First-principles data

formula; space group; system; method; remark; result; lab value
Ba2LaRuO6; R-3; -1.6% uniaxial strain along [1-100]; PBEsol; -; cell volume per atom 15 Å3/atom; unstrained Ba2LaRuO6 (P-1): volume = 15.59 Å³/atom (diffraction)
ScInGaAlAs4; Pm; at 2 GPa; PET-OMAD-S (machine-learned potential); -; cell volume per atom 25 Å3/atom; -
MgSc₂GeN₄; I4̄2m; -; DD-PBE0; -; calculated E_g (direct) 4.438 eV; -
TiMn₄Al; F4̄3m; (111) plane strained biaxially by -4.5%, remaining dimensions unchanged; rSCAN; -; "N(E) within ~0.2 eV of E_F 1.060 states/eV per atom; strain energy E_s 89.91 meV atom⁻¹; mean in-plane stress (negative in compression) -29.65 GPa"; -
Mn₃CoAl₄; P4/mmm; -; PBEsol; -; magnetization M 0.8 Bohr magnetons per atom; -
CoPt₆In; P4/mmm; -; PBEsol; not the ground state; formation energy -0.2 eV/atom; -
FeGe2; P4/mmm; no spin; MS0; -; cell volume per atom 14 Å3/atom; -
Ta2Nb2SiC2; R3m; R3m order with 29% unlike pairs; PBEsol; -; formation energy -0.5 eV/atom; -
Ag₂TiTe₃; Cmc2₁; -; SevenNet-0 (machine-learned potential); -; lowest q = 0 optical phonon frequency ν_opt (minus sign if imaginary) 17.34 cm^-1; -
Ag2MgCl2I2; I4/mmm; at 1.5 GPa; HSE06; -; cell volume per atom 27 Å3/atom; -
LiSnNO; Pmmn; -; r²SCAN-L; -; calculated band gap E_g 1.4 eV; -
2H-TaTe₂; P6₃/mmc; -; PET-MAD-S 1.6 (machine-learned potential); doubtful: it includes the strain energy of another functional's geometry; formation energy -0.4 eV/atom; -
Hf₄Ru₃Zn; P4/mmm; P = 2 GPa; HSE06; -; N(E) within ~0.2 eV of E_F 0.147 states/eV per atom; -
HfSiO₄; Cmmm; -; vdW-DF3-opt1; -; cell volume per atom 10 Å3/atom; HfSiO4 (I41/amd): volume = 10.73 Å³/atom (diffraction)
CaCdV₂O₇; C2; -; PBEsol; -; Θ_D (elastic) 373.3 K; -
Ru₉Ni; P6̄m2; (0001)-plane biaxial strain: -2.4%; PET-OMat-S (machine-learned potential); -; "strain energy E_s 31.29 meV atom⁻¹; mean in-plane stress (negative in compression) -16.81 GPa"; -
TiMn₂Pt; P4/mmm; 90° spin spiral; PBEsol; -; "largest on-site spin moment 2.103 μB; energy relative to the solution from a ferromagnetic initial guess 4.288 meV per Mn atom"; -
Mg₂In₂S₃Te₂; P3̄m1; -; rev-vdW-DF2; -; formation energy -0.9 eV/atom; -
La₅Ag₄Sn; P4/mmm; -; OFR2; doubtful: it includes the strain energy of another functional's geometry; formation energy -0.3 eV/atom; -
V2CrCu; P4/mmm; -; HSE06; -; "elastic tensor component C13 171.7 GPa; elastic tensor component C33 313.2 GPa; elastic tensor component C44 86.99 GPa; Poisson's ratio (Voigt–Reuss–Hill average) 0.344; polycrystalline longitudinal sound velocity 6.561 km/s; transverse elastic wave velocity in the polycrystal 3.200 km/s"; -
Y₅Cu₄Al; P4/mmm; -; LDA; -; N(E) within ~0.2 eV of E_F 0.634 states/eV per atom; -
ZnAl₂SnN₄; Pm; -; PBEsol; -; cell volume per atom 12 Å3/atom; -
Hf₃AlN₂; Immm; -; WC; -; N(E) within ~0.2 eV of E_F 0.295 states/eV per atom; -
Mg3In2Ge3; Immm; -; r2SCAN; -; "ρ 5.111 g/cc; ⟨d_NN⟩ 2.928 Å; unit-cell edge length a 3.898 Å; cell length b 4.223 Å; lattice parameter c 20.55 Å; mean distance between the germanium site and the 12 closest atoms 3.071 Å"; -
Sc5PdZn4; P4/mmm; -; r2SCAN; -; N(E) within ~0.2 eV of E_F 0.741 states/eV per atom; -
LaCoSi₂; Cmcm; -; HSE06; doubtful: it includes the strain energy of another functional's geometry; formation energy -0.7 eV/atom; -
Cd₆Zn₂Se₅Te₃; P3m1; -; Stillinger-Weber (force field); -; cell volume per atom 29 Å3/atom; -
CrPt₄; I4/m; -; SevenNet-l3i5 (machine-learned potential); not the ground state; "isotropic shear modulus μ (Hill approximation) 61.61 GPa; polycrystalline Young's modulus (Hill) 168.2 GPa; elastic tensor component C11 281.9 GPa; elastic tensor component C12 162.3 GPa; elastic tensor component C13 183.9 GPa; elastic tensor component C33 249.8 GPa"; -
MgPt₂Al; P4/mmm; -0.5% axial strain in the [001] direction; MS0; -; cell volume per atom 15 Å3/atom; -
Ti₃NbCu₃; R3m; -; r2SCAN; -; N(E) within ~0.2 eV of E_F 1.000 states/eV per atom; -
KCuH3; I4/mmm; -; HSEsol; -; calculated band gap E_g 1.5 eV; -
kyanite (Al₂SiO₅); -; -2.4% axial strain in the [100] direction; r2SCAN; doubtful; strain energy E_s 6.345 meV atom⁻¹; -